Compound	Space group	System	Method	Result	measured
HgPNI2	Amm2	at 2 GPa	rev-vdW-DF2	volume 27.6 Å³/atom	-
LuOI	P4/nmm	-	PBE+D3(BJ)	lattice constant a 3.855 Å; lattice constant c 9.080 Å; density 7.824 g/cm³; mean distance to the nearest neighbour 2.577 Å; shortest distance from I to its first shell of neighbours 3.310 Å; longest distance from I to its first shell of neighbours 4.174 Å	a = 3.85 Å